First-principles data

FeCo4, (0001)-oriented slab, slab thickness ca. 8 Å, Miller indices {111} in the underlying cubic lattice, Pt substitution at the outermost Co positions
functional: WC
magnetic moment per atom: 1.60 μB per atom

FeB-type MnB
functional: PBEsol
magnetic moment per atom: 0.88 μB per atom
measured: saturation moment per atom = 0.93 μB (VSM)